## LiCaC$_{2}$N in #1
r2SCAN results
ΔH$_{f}$: -0.48 eV/atom

## hexagonal LiCaNi₃In in P6₃mc
PBE results
ΔH$_{f}$: -0.16 eV/atom

## monoclinic lithium metazirconate in #15
r2SCAN0 results
ΔH$_{f}$: -3.01 eV/atom
lab value: formation enthalpy -1757.3 kJ/mol, or -3.0355 eV/atom (298 K)

## orthorhombic BeMnAlO₄ in P2₁2₁2₁
r2SCAN+U results
ΔH$_{f}$: -2.81 eV/atom

## LuSF in Pnma
PBE results
ΔH$_{f}$: -2.91 eV/atom

## samarium vanadate in #141
r2SCAN results
ΔH$_{f}$: -3.29 eV/atom

## lead(II) sulfate in #31
r2SCAN+rVV10 results
ΔH$_{f}$: -1.59 eV/atom
lab value: PbSO4 (BaSO4 type, Pnma): formation enthalpy -918.4 kJ/mol (298 K)

## Li$_{2}$YAu$_{4}$ in #139
r2SCAN results
ΔH$_{f}$: -0.69 eV/atom

## CsNa$_{2}$Sb in #225
HSEsol results
ΔH$_{f}$: -0.45 eV/atom

## cerium(III) phosphate in #88
r2SCAN results
ΔH$_{f}$: -3.19 eV/atom
lab value: CePO4 (monazite, P21/c): formation enthalpy -1978 kJ/mol (298 K)

## Tl$_{3}$ReO$_{2}$(CN)$_{4}$ in #2
r2SCAN results
ΔH$_{f}$: -0.15 eV/atom

## AgNO3 in R-3c
HSE06 results
ΔH$_{f}$: -0.26 eV/atom
lab value: AgNO3 (Pbca): formation enthalpy -0.2577 eV/atom (298 K)

## Na3PO4 in P-421c
r2SCAN results
ΔH$_{f}$: -2.33 eV/atom
lab value: Na3PO4 (tetragonal, P-421c): formation enthalpy -1917 kJ/mol, or -2.484 eV/atom (298 K)

## BaFeMo$_{2}$O$_{8}$ in #164
r2SCAN results
ΔH$_{f}$: -2.30 eV/atom

## La$_{4}$Zn$_{2}$Sb$_{5}$As$_{3}$ in #25
r2SCAN+rVV10 results
ΔH$_{f}$: -1.02 eV/atom

## PON in C2
PBE results
ΔH$_{f}$: -1.01 eV/atom
lab value: PON (alloy, I-42d): formation enthalpy -371.7 kJ/mol (298 K, high-temperature solution calorimetry in sodium molybdate melt)

## lithium orthoniobate in #164
r2SCAN results
ΔH$_{f}$: -2.60 eV/atom

## NaFe$_{2}$O$_{3}$ in #11
r2SCAN+U results
ΔH$_{f}$: -1.66 eV/atom

## YPtCd2 in Pmmn, no spin
r2SCAN results
ΔH$_{f}$: -0.68 eV/atom

## Sr$_{2}$La$_{2}$N$_{3}$Cl in #166, spin-unpolarized
HSE06 results
ΔH$_{f}$: -1.41 eV/atom

## 2H-barium cobaltite in #194
r2SCAN results
ΔH$_{f}$: -2.05 eV/atom

## Ba3BiMnF5 in P4/nmm
r2SCAN+U results
ΔH$_{f}$: -3.29 eV/atom

## Mn$_{2}$CrI$_{7}$ in #5
r2SCAN+U results
ΔH$_{f}$: -0.60 eV/atom

## BiSbPoS$_{2}$ in #14
r2SCAN+rVV10 results
ΔH$_{f}$: -0.24 eV/atom